First-principles data

HSE predicts that AgAuInBSe4 (I-4, no. 82) has a calculated bandgap of 1.1 eV. HISS predicts that Sc4NbCo5 (P4/mmm) has a calculated bandgap of 0.0 eV. GGA-PBEsol predicts that MgTiCuIn (P4mm, no. 99) has a calculated bandgap of 0.0 eV. HISS predicts that the (100) surface of AuAg2Sn (I-4m2, no. 119) (6.5 Å film) has a calculated bandgap of 0.0 eV. r²SCAN predicts that ZnWSe4 (Pnc2, no. 30) has a calculated bandgap of 0.0 eV. As measured, bulk Cu2GeS3 (Cc) has a band gap of 1.59 eV (exciton photoluminescence). r²SCAN predicts that the (100) surface of Cu2GeS3 (Imm2, no. 44) (9.4 Å film) has a calculated bandgap of 0.4 eV. When Ga0.8In0.2As (alloy, F-43m) is measured, the band gap is 1.13 eV (film, 300 K, direct; epitaxial single crystal on (100) GaAs, n = 1e17-1e18 cm-3, electroreflectance). GGA-PBEsol predicts that the (100) surface of InGa4As5 (I-4m2, no. 119) (8.1 Å film) has a calculated bandgap of 0.9 eV. r²SCAN predicts that Li3LaAg4 (C2/m, no. 12) has a calculated bandgap of 0.0 eV. HSEsol predicts that the (10-11) surface of Ta6NbCo6 (R-3m, no. 166) (4.2 Å film) has a calculated bandgap of 0.0 eV. DFT-LDA predicts that Na2CdSiSe4 (I-42m, no. 121) has a calculated bandgap of 1.5 eV. HSE gives the (100) surface of SrPtAuSn2 (P4/nmm, no. 129) (7.0 Å film) a calculated bandgap of 0.0 eV. GGA-PBEsol gives the (100) surface of Ir3Rh (I4/mmm, no. 139) (9.5 Å film) a calculated bandgap of 0.0 eV. HSE12s predicts that the (101) surface of VSn2 (I4/mcm, no. 140) (10.3 Å film) has a calculated bandgap of 0.0 eV. Measurements on bulk YNbO4 (monoclinic fergusonite, C2/c) find a band gap of 4.56 eV (powder, 300 K, diffuse reflectance). HSE12 predicts that the (001) surface of tetragonal YNbO4 (10.9 Å film) has a calculated bandgap of 5.9 eV. GGA-PBEsol gives PdNi3 (P4/mmm) a calculated bandgap of 0.0 eV. DFT-LDA predicts that CaTeMoO6 (P-421m) has a calculated bandgap of 3.1 eV. HSE06+D3(BJ) gives a freestanding sheet of Pd5SnTe2 (I4/mmm, no. 139) (2 layers) a calculated bandgap of 0.0 eV. rev-vdW-DF2 predicts that CrFeCo2 (C2/m, no. 12) has a calculated bandgap of 0.0 eV. HSE predicts that Ti10ON (P-1, no. 2) has a calculated bandgap of 0.0 eV. SG4 gives the (100) surface of MgHg4STe4 (I-4m2, no. 119) (4.5 Å film) a calculated bandgap of 0.9 eV. HSE gives the (110) surface of FePt2Zn (P4/mmm, no. 123) (9.8 Å film) a calculated bandgap of 0.0 eV. HSE12s predicts that the (10-10) surface of Ti3Ni3Ge2Si (P-62m, no. 189) (16.0 Å film) has a calculated bandgap of 0.0 eV. HSE predicts that the (101) surface of Mg3PtAu2 (P4/mmm, no. 123) (9.1 Å film) has a calculated bandgap of 0.0 eV. When bulk SrSnO3 (Pnma) is measured, the band gap is 3.9 eV (powder, 295 K, UV-Vis-NIR reflectance). HISS gives the (11-20) surface of SrSnO3 (R-3c) (11.5 Å film) a calculated bandgap of 3.8 eV.